Calculated properties

[PBEsol] alpha-quartz SiO2 (P3121), (0001) surface, 5.5 Å film: calculated lowest direct bandgap = 3.579 eV; vs lab value: bulk SiO2 (P42/mnm): optical gap 8.75 eV (single crystal, 290 K, optical absorption threshold)
[BLYP] (0 1 0)-oriented Bi3 S2 Sb1 Te4 surface (Cm), thickness t = 4.2 Å: calculated lowest direct bandgap = 1.142 eV
[HSE06] C3 Ge2 Si1 (Cm): calculated lowest direct bandgap = 2.248 eV
[GLLB-SC] (1 0 0)-oriented body-centered tetragonal ZnO surface, thickness t = 5.6 Å: calculated lowest direct bandgap = 3.321 eV; vs lab value: bulk ZnO (adamantine, P63mc): band gap 3.3 eV (300 K)
[HSE06] BeSnAs2 (beryllium tin arsenide) (R3m), (11-20) slab, thickness t = 4.0 Å: calculated lowest direct bandgap = 1.769 eV
[HSE06@PBE] (10-10)-oriented wurtzite AlN surface (P6_3mc), thickness t = 8.1 Å: calculated lowest direct bandgap = 3.923 eV; vs lab value: bulk AlN (hexagonal, P63mc): band gap 6.0 eV
[LDA] α-GeSe (Pnma), 2D slab, number of layers: 1: calculated lowest direct bandgap = 1.106 eV; vs lab value: GeSe (Pnma): smallest direct gap 1.52 eV (nanostructure, 4 layers, diffuse reflectance)
[HSE06@PBE] zinc blende GaN (F-43m): calculated lowest direct bandgap = 2.743 eV; vs lab value: band gap 3.3 eV (zincblende, 0 K, direct)
[PBEsol] (11-20)-oriented Al1 Ga1 N1 P1 surface (R3m), thickness t = 8.6 Å: calculated lowest direct bandgap = 0.358 eV
[HSEsol] cassiterite (SnO2), (1 0 0) slab, thickness t = 4.8 Å: calculated lowest direct bandgap = 3.418 eV; vs lab value: bulk SnO2 (rutile, P42/mnm): band gap 3.6 eV (single crystal)
[PBE+D3(BJ)] (1 1 0)-oriented Cl3 H1 Rb4 surface (P4/mmm), thickness t = 9.7 Å: calculated lowest direct bandgap = 3.281 eV
[PBE+D3(BJ)] (11-20)-oriented As1 Ga1 In1 N1 surface (P3m1), thickness t = 7.5 Å: calculated lowest direct bandgap = 0.640 eV